{"compound": "γ-CsPbI3", "system": "-0.5% biaxial strain in the (001) plane", "method": "MACE-MPA-0 (machine-learned potential)", "remark": "without LO-TO splitting", "maximum zone-center phonon frequency (no LO-TO splitting) [cm^-1]": 125}
{"compound": "Cs2NaInI4", "space_group": "P2/m", "method": "r2SCAN", "V/N [Å^3/atom]": 47.9}
{"compound": "Ag2Au", "space_group": "I4/mmm", "system": "+3% biaxial strain in the (001) plane, other dimensions held", "method": "r2SCAN", "remark": "without LO-TO splitting", "maximum zone-center phonon frequency (no LO-TO splitting) [cm^-1]": 128}
{"compound": "LaYGaAl", "space_group": "F-43m", "method": "PET-OMAD-S (machine-learned potential)", "Hill-averaged shear modulus GH [GPa]": 22.31, "Hill Young's modulus EH [GPa]": 59.49, "elastic constant C11 [GPa]": 69.19, "elastic constant C12 [GPa]": 54.47, "elastic constant C44 [GPa]": 44.86, "ν_VRH": 0.333}
{"compound": "ordered K0.5Li0.5BeAs", "space_group": "P-3m1", "system": "on the lattice of KLiBe2P2", "method": "HSE12s", "calculated minimum direct energy gap [eV]": 2.147}
{"compound": "NbAlCo4", "space_group": "F-43m", "method": "r2SCAN", "ΔHf [eV atom⁻¹]": -0.08}
{"compound": "CuPS3", "space_group": "P42/mnm", "system": "at 6 GPa", "method": "DD-RSH-CAM", "calculated minimum direct energy gap [eV]": 2.601, "experiment": "CuPS3 (P42/mnm) at ambient pressure: band gap = 2.2 eV (298 K, UV-vis diffuse reflectance)"}
{"compound": "PbNb2O6", "space_group": "C2/m", "method": "PBEsol", "static dielectric constant ε0": 28.6, "experiment": "PbNb2O6 (Amm2): static permittivity = 225 (piezoelectric ceramic)"}